Computed values

compound  space group  system  method  remark  result  measured
Nb$_{3}$Al in contact with Al$_{2}$O$_{3}$  -  -  r²SCAN  a learned potential made the glass; this method failed a lab check: effective work function on HfO₂  effective work function 3.92 eV  -
Y$_{3}$Al$_{5}$O$_{12}$ (110)/AlInAs$_{2}$ (112) [zincblende (110)] interface  -  -  r2SCAN+rVV10 with HSE06 band edges  -  valence offset (film less substrate) -3.55 eV; conduction offset (film less substrate) 1.30 eV  -
Nb (110)/AlAs (110) junction  -  -  r2SCAN+rVV10  -  shortest distance across 2.61 Å; interface dipole 0.223 eV  -
2D heterostructure HfNBr/GaGeTe  -  -  r2SCAN+rVV10  -  binding energy 13.0 meV/Å²; spacing 3.65 Å; interface dipole -0.0917 eV  -
Al$_{6}$Y$_{4}$O$_{15}$  C2/c, #15  -  r²SCAN  -  smallest cell that fits 4H-SiC(0001) within 2% 189 Å²; strain at the best simple match to 4H-SiC(0001) 23.0 %  -
4H-SiC channel with a Hf$_{0.3}$Ti$_{0.7}$O$_{2}$ dielectric  -  -  r²SCAN  a learned potential made the glass  insulator density 5.01 g/cm³; insulator's optical permittivity 4.51  -
β-W (100)/InTaO$_{4}$ (010) junction  -  -  r2SCAN+rVV10  this method failed a lab check: work of separation  work of separation 2.72 J/m²  -
TiN (100)/La$_{2}$SiO$_{5}$ (010) junction  -  -  r2SCAN+rVV10  -  shortest distance across 2.00 Å; interface dipole 0.911 eV  -
TiC (100) on SiC$_{2}$N$_{4}$ (100), coincidence cell 2  -  -  r2SCAN+rVV10 with HSE06 band edges  this method failed a lab check: a barrier's change between two metals on one substrate  electron barrier 2.47 eV; hole barrier 3.09 eV  -
sphalerite ZnSe  -  -  HSE06 with spin-orbit coupling where it matters, over all directions  -  mean electron effective mass 0.14 electron masses  electron mass 0.13 m_e
2D heterostructure GeI$_{2}$/MoS$_{2}$  -  -  HSE06 with r2SCAN's spin-orbit shift  -  calculated lower sheet's gap 2.07 eV; calculated upper sheet's gap 2.66 eV  -
Fm-3m NaBr(100) on P63mc CdSe(10-10)  -  -  r2SCAN+rVV10  -  work of separation 0.253 J/m²; shortest distance across 2.80 Å; interface dipole -0.785 eV  -
Ti$_{2}$GaC (0001)/TiC (100) junction  -  -  r2SCAN+rVV10  -  work of separation 4.04 J/m²; shortest distance across 2.18 Å; contact potential 0.222 eV  -
Nb (100)/ZnP$_{2}$ (001) junction  -  -  r2SCAN+rVV10  this method failed a lab check: work of separation  work of separation 3.14 J/m²  -
SiGe (001)–Sr$_{5}$Ge$_{3}$ interface  -  -  r2SCAN with HSE06 band edges  -  electron barrier 0.277 eV; hole barrier 0.757 eV  -
Na (100)/BaMoO$_{3}$ (100) junction  -  -  r2SCAN+rVV10  -  work of separation 1.40 J/m²; shortest distance across 2.48 Å; contact potential -0.590 eV  -
Lu5Ga3  P63/mcm  (10-11) surface  r²SCAN  -  work function 3.16 eV  -
Ba$_{2}$CaWO$_{6}$ (112)/ZnTe (110) interface  -  -  r2SCAN+rVV10 with HSE06 band edges  -  valence offset (film less substrate) -2.57 eV; conduction offset (film less substrate) -0.357 eV  -
Dy$_{2}$O$_{2}$Te (101)/MgBr$_{2}$ (0001) interface  -  -  r2SCAN+rVV10 with HSE06 band edges  4f levels left out  valence offset (film less substrate) 4.90 eV; conduction offset (film less substrate) 1.10 eV  -
PbSe (111)/TlSbTe$_{2}$ (0001) interface  -  -  r2SCAN+rVV10 with HSE06 band edges  -  valence offset (film less substrate) -0.310 eV; conduction offset (film less substrate) -0.111 eV  -
Ge (110)–MoN interface  -  -  r2SCAN with HSE06 band edges  this method failed a lab check: a barrier's change between two nitrides or other such compounds on Si or Ge  electron barrier 0.625 eV; hole barrier 0.0277 eV  -
Fm-3m ZrN(100) on P63/mmc VP(10-10)  -  -  r2SCAN+rVV10  -  work of separation 2.25 J/m²; shortest distance across 2.62 Å; contact potential -2.80 eV  -
InSe (0001) (P6$_{3}$/mmc)/SrSiO$_{3}$ (11$\bar{1}$) interface, coincidence cell 2  -  -  r2SCAN+rVV10 with HSE06 band edges  -  valence offset (film less substrate) 2.90 eV; conduction offset (film less substrate) -2.44 eV  -
MoP (10$\bar{1}$0)/Ca$_{4}$As$_{2}$O (001) junction  -  -  r2SCAN+rVV10  this method failed a lab check: work of separation  work of separation 1.04 J/m²  -